[rigid-ion Morse (force field)] SrCa3O4 (R-3m): mean atomic volume = 14.4 Å³ per atom
[PBE] high-temperature clinoenstatite (MgSiO3), (001) plane strained biaxially by -1.5%: mean atomic volume = 10.9 Å³ per atom [expt.: unstrained MgSiO3 (Pbca): volume = 10.43 Å³/atom (diffraction)]
[SevenNet-0+D3(BJ) (machine-learned potential)] Hf2ZrSnO8 (I-42m): mean atomic volume = 11.4 Å³ per atom
[LDA] SnBiSbS4 (R3m): mean atomic volume = 23.6 Å³ per atom
[r2SCAN] Mg3ZnO4 (Pm-3m), at 20 GPa: mean atomic volume = 8.6 Å³ per atom
[rigid-ion Morse (force field)] Ba3Ti2SnO9 (Pmm2) (remark: doubtful): mean atomic volume = 13.2 Å³ per atom
[PBEsol] PbCdSe2 (P4/mmm): mean atomic volume = 25.4 Å³ per atom
[SevenNet-l3i5 (machine-learned potential)] Cu2AlGaO4 (P-3m1): mean atomic volume = 10.8 Å³ per atom